| crystal | symmetry | case | theory | remark | V/N [Å3/atom] | measured |
|---|---|---|---|---|---|---|
| TlCl | Pm-3m | - | r2SCAN | - | 28.2 | volume = 29.68 Å³/atom (diffraction) |
| HfBaS3 | P4mm | - | PBEsol | - | 24.3 | - |
| Fe3Co2Ni | P4/mmm | - | PBE | - | 11.5 | - |
| WMoIrCoCu4 | Amm2 | -0.5% biaxial strain in the (001) plane | r2SCAN | - | 12.9 | - |
| ordered Mg0.5Zn0.5O | P3m1 | P3m1 site ordering, fraction of unlike pairs = 50% | PBE | - | 12.3 | - |
| Ni2RuSi6 | Immm | - | optB86b-vdW | - | 13.8 | - |
| PdSr2O3 | Immm | +2.4% (001) biaxial strain | PET-OMat-S (machine-learned potential) | - | 16.1 | unstrained PdSr2O3 (Immm): volume = 15.10 Å³/atom (diffraction) |
| WTa3Si8 | C2 | - | PET-OMat-S (machine-learned potential) | doubtful | 14.8 | - |